Calculated properties

B3LYP predicts that Ga4SbP3 in P63mc has a calculated band gap E_g of 1.70 eV.
r2SCAN+SOC predicts that In on the Ta site (In_{Ta}) in V2Ta Laves phase in Fd-3m, cubic (substituted fraction x = 1/8) has a substitution energy E_sub of 0.93 eV.
Experimentally, ZnSe (F-43m) has a volume of 22.55 Å³/atom (diffraction). r2SCAN predicts that ZnSe in P42/mnm has a V/N of 23.9 Å³/atom.
r2SCAN predicts that the PdMo2Hf3(010) surface in Cmmm, orthorhombic (slab thickness = 20.6 Å) has an E_surf of 2.63 J/m^2.